{"compound": "B35 FeGe", "method": "HSE06", "computed band gap [eV]": 0.00, "measured": "band gap 0 eV (hexagonal kagome (CoSn type), metallic, no gap)"}
{"compound": "cubic La", "space_group": "Im-3m, No. 229", "method": "LAK", "computed band gap [eV]": 0.00, "measured": "band gap 0 eV (γ, metallic, no gap)"}
{"compound": "Ge3AsO4F3", "space_group": "R3", "system": "at 2 GPa", "method": "HSE06", "computed band gap [eV]": 4.97}
{"compound": "rhombohedral CsIBr6", "space_group": "R-3, No. 148", "method": "rSCAN", "computed band gap [eV]": 1.81}
{"compound": "CdTe", "space_group": "P42/mnm", "system": "+2.25% shear strain between [001] and [110]", "method": "BLYP", "computed band gap [eV]": 0.73, "measured": "unstrained CdTe (F-43m): band gap 1.47 eV (direct)"}
{"compound": "orthorhombic Au2ScInS4", "space_group": "P222_1, No. 17", "method": "HSE06", "computed band gap [eV]": 2.32}
{"compound": "monoclinic RbAg2AuS2", "space_group": "C2/m, No. 12", "system": "C2/m site ordering, fraction of unlike pairs = 33%", "method": "PBEsol", "computed band gap [eV]": 1.48}
{"compound": "tetragonal Hg2Zn2S3Te", "space_group": "P4mm, No. 99", "method": "PBEsol", "computed band gap [eV]": 0.00}
{"compound": "tetragonal Ba2Au5BiSb2", "space_group": "P-4m2, No. 115", "method": "r2SCAN", "computed band gap [eV]": 0.00}
{"compound": "tetragonal FeNi9Cu2", "space_group": "P4/mmm, No. 123", "system": "+2.4% [001] uniaxial strain", "method": "mTASK", "computed band gap [eV]": 0.00}
{"compound": "CsCl-type CsBr", "space_group": "Pm-3m", "system": "-2.4% biaxial strain in the (110) plane, other dimensions held", "method": "DD-r²SCANH", "computed band gap [eV]": 7.24, "measured": "unstrained CsBr (CsCl type, Pm-3m): band gap 7.3 eV (mostly low-temperature values)"}
{"compound": "monoclinic C7H3F2P", "space_group": "P2_1/m, No. 11", "method": "PBEsol0", "computed band gap [eV]": 4.16}
{"compound": "rhombohedral Cs3In3P2", "space_group": "R-3m, No. 166", "method": "SCAN+rVV10", "computed band gap [eV]": 0.00}
{"compound": "monoclinic Ag2AuSb4", "space_group": "C2/m, No. 12", "system": "-0.5% equibiaxial strain in (001)", "method": "r²SCAN+SOC", "computed band gap [eV]": 0.00}
{"compound": "orthorhombic C8O4Se2", "space_group": "Pnnm, No. 58", "system": "pressurized to 2 GPa", "method": "LDA", "computed band gap [eV]": 0.94}
{"compound": "tetragonal Mn2FeZnC", "space_group": "P4/mmm, No. 123", "method": "PBEsol+DMFT", "computed band gap [eV]": 0.00}
{"compound": "SnSb2O6", "space_group": "C2/c", "system": "-2.4% biaxial strain in the (001) plane", "method": "HSE06", "computed band gap [eV]": 0.51}
{"compound": "Ba4Ta2O9", "space_group": "P63/m", "system": "at 4 GPa", "method": "HSE06", "computed band gap [eV]": 5.37}
{"compound": "CsAgCdSe2", "space_group": "I-4m2", "method": "GW (G0W0@r²SCAN)", "computed band gap [eV]": 1.91}
{"compound": "tetragonal CmSi2", "space_group": "I4_1/amd, No. 141", "method": "HISS", "computed band gap [eV]": 0.00}
{"compound": "PbMoF6", "space_group": "P312", "system": "+1.5% uniaxial strain along [0001]", "method": "r2SCAN", "computed band gap [eV]": 0.38}
{"compound": "monoclinic Y5Mo2Se12", "space_group": "C2/m, No. 12", "method": "PBEsol", "computed band gap [eV]": 0.00}
{"compound": "orthorhombic Na2SiSe3", "space_group": "Cmc2_1, No. 36", "method": "HSE06", "computed band gap [eV]": 3.18}
{"compound": "tetragonal Na2ZnSiSe4", "space_group": "I-4, No. 82", "system": "pressurized to 4 GPa", "method": "vdW-DF", "computed band gap [eV]": 2.63}
{"compound": "Mo3Pt2", "space_group": "P63/mmc", "method": "PBEsol+DMFT", "computed band gap [eV]": 0.00}
{"compound": "trigonal MoSnS2Te2", "space_group": "P-3m1, No. 164", "method": "rev-vdW-DF2", "computed band gap [eV]": 0.00}
{"compound": "rhombohedral Mg2InSbO6", "space_group": "R3, No. 146", "method": "HSE06", "computed band gap [eV]": 4.10}
{"compound": "triclinic As3SeS2Cl3", "space_group": "P1, No. 1", "system": "P1 site ordering, fraction of unlike pairs = 53%", "method": "HSE06+D3(BJ)", "computed band gap [eV]": 2.23}
{"compound": "rhombohedral Ga2Al3NAs4", "space_group": "R3m, No. 160", "method": "PBEsol", "computed band gap [eV]": 0.00}
{"compound": "double perovskite LiLa2NbO6", "method": "B1WC", "computed band gap [eV]": 4.95}
{"compound": "rhombohedral CsBr3", "space_group": "R-3m, No. 166", "method": "r²SCAN0", "computed band gap [eV]": 4.31}
{"compound": "monoclinic VSnTeS2Se", "space_group": "Cm, No. 8", "method": "LDA", "computed band gap [eV]": 0.00}